compound	symmetry	case	method	remark	result	measured
Sr2Mg2SeS3	Pmm2	-	optB88-vdW	-	E_f -2.06 eV/atom	-
In₅AlP₄Sb₂	P3m1	ε = +1.5% along [11̄00], all other strain components zero	GGA-PBEsol	without LO-TO splitting	highest-frequency Γ mode without LO–TO splitting 402 1/cm	-
MgZr₂Ga	P4/mmm	-	HSE	without LO-TO splitting	highest-frequency Γ mode without LO–TO splitting 303 1/cm	-
Pd₂PtSn	P4/mmm	-	vdW-DF2	-	lowest zone-center optical phonon frequency (negative if imaginary) 69.77 1/cm	-
As₂TeSeCl₂	P1̄	-	rVV10	-	atomic volume 26.9 Å3/atom	-
ordered GaTe₀.₅S₀.₅	P3̄m1	applied [11̄00]–[0001] shear of +4.5%	HSE06+D3	-	calculated bandgap energy 1.50 eV	-
gadolinium orthogallate	R3c	-	HSE	-	harmonic mean of the directional hole effective masses 1.789 mₑ; G_Hill 79.41 GPa; Hill Young's modulus EH 202.4 GPa; frequency of the highest optical mode at Γ in the computed cell 718.9 1/cm; maximum site-projected spin moment 6.935 Bohr magnetons; ν_VRH 0.274	-
ZrCuGe	P6₃/mmc	-	HSE	-	bulk modulus K 140 GPa	-
Sc₃RuAl₂	P4/mmm	-	r2SCAN+D3(BJ)-ATM	-	density of electronic states g(E) within roughly 0.4 eV on either side of the Fermi level 0.354 states/eV per atom	-
HfSn3O8	Pmmm	-	GGA-PBEsol	-	bulk modulus K 200 GPa	-
ordered In₀.₇₅Al₀.₂₅N	R3̄m	-	GGA-PBEsol	-	lowest zone-center optical phonon frequency (negative if imaginary) 90.51 1/cm; isotropic average of the lattice thermal conductivity tensor at room temperature 5.905 W/m·K; lattice thermal conductivity perpendicular to the c axis at room temperature 6.203 W/m·K; phonon thermal conductivity along the c-axis at room temperature 5.309 W/m·K; Tr(κL)/3 at room temperature with zero isotopic mass variance 5.908 W/m·K	-
strontium hexafluoroplumbate	R3̄m	-	PBEsol+U	doubtful: the cell is unstable against strain in DFT	elastic stiffness coefficient c11 59.27 GPa; elastic stiffness coefficient c12 70.18 GPa; elastic stiffness coefficient c13 35.06 GPa; elastic stiffness coefficient c33 123.1 GPa; elastic stiffness coefficient c44 4.85 GPa	-
LaAlO3	Imma	on the lattice of YAlO3	r2SCAN+D3(BJ)-ATM	-	εs 20.6	unstrained LaAlO3 (R-3c): static permittivity = 24 (single crystal, 300 K, at 10 GHz)
ZnSiSb₂	I4̄2d	-	PET-MAD-S 1.6 (machine-learned potential)	-	bulk modulus K 55 GPa	-
boron arsenide	R3̄m	-	GGA-PBEsol	without LO-TO splitting	highest-frequency Γ mode without LO–TO splitting 856 1/cm	BAs (zinc blende, F-43m): highest zone-centre phonon = 697.7 cm⁻¹ (single crystal, Raman spectroscopy)
Ba₃La	Cmmm	-	GGA-PBEsol	-	density of electronic states g(E) within roughly 0.2 eV on either side of the Fermi level 1.465 states/eV per atom; G_Hill 7.63 GPa; Hill Young's modulus EH 19.05 GPa; ν_VRH 0.248; polycrystalline longitudinal elastic wave velocity vl 2.221 km/s; polycrystalline transverse sound velocity 1.286 km/s	-
TiNbMg	Imm2	-	GGA-PBEsol	-	E_f 0.20 eV/atom	-
Ti₃Cu₂	I4/mmm	-	optPBE-vdW	-	elastic stiffness coefficient c33 154.6 GPa; elastic stiffness coefficient c44 79.83 GPa; ν_VRH 0.314; polycrystalline longitudinal elastic wave velocity vl 5.645 km/s; polycrystalline transverse sound velocity 2.938 km/s; elastic-constant Debye temperature TD 396.2 K	Cu0.4Ti0.6 (alloy, amorphous): Debye temperature = 306 K (calorimetric, melt-spun ribbon, from low-temperature T^3 term, pulse calorimetry)
Mn₃Pt₂	P4/mmm	ε = +2% along [100], all other strain components zero	AM05	not the ground state; doubtful	density of electronic states g(E) within roughly 0.2 eV on either side of the Fermi level 0.775 states/eV per atom; electron spin polarization in an energy window around EF 8.24 %; maximum site-projected spin moment 3.682 Bohr magnetons	-
Ag₄TiTe₄	I4̄2m	-1.5% (110) biaxial strain	GAM	-	atomic volume 32.4 Å3/atom	-
ordered TiSnTe₁.₅S₀.₅Se₂	P1	-	TASK	-	electron effective mass 0.62 mₑ	-
Ti₂Sn₂PtS₁₀	P3̄m1	-	TM	doubtful: it includes the strain energy of another functional's geometry	E_f -0.86 eV/atom	-
VRuCoPt	P-1	-	HSEsol	-	atomic volume 12.4 Å3/atom	-
Y₂N	P3̄m1	-	optB88-vdW	-	atomic volume 21.0 Å3/atom	-
KNa₂AsS₄	I4̄2m	-	r2SCAN+rVV10	-	E_f -1.02 eV/atom	-
copper cobalt tin sulfide	I4̄2m	-	PET-OMat-S (machine-learned potential)	not the ground state	E_f -0.33 eV/atom	-
Na₂LaYTe₄	P2/m	-	r²SCAN	-	E_f -1.63 eV/atom	-
ordered YSc₀.₅Ga₀.₅N₂	Pmmm	-	GGA-PBEsol	-	lowest zone-center optical phonon frequency (negative if imaginary) -216.1 1/cm	-
SrMgZn₂H₇F	Amm2	-	HSE	-	frequency of the highest optical mode at Γ in the computed cell 1631 1/cm	-
Ca3CuAg2	P4/mmm	-	GGA-PBEsol	-	ρ(300 K) 11.8 uOhm cm	-
NaCdP	F4̄3m	-	PET-MAD-S 1.6 (machine-learned potential)	without LO-TO splitting	highest-frequency Γ mode without LO–TO splitting 253 1/cm	-
ordered NbW₀.₅Mo₀.₅	Pmmm	-	PET-OMAD-S (machine-learned potential)	-	bulk modulus K 210 GPa	-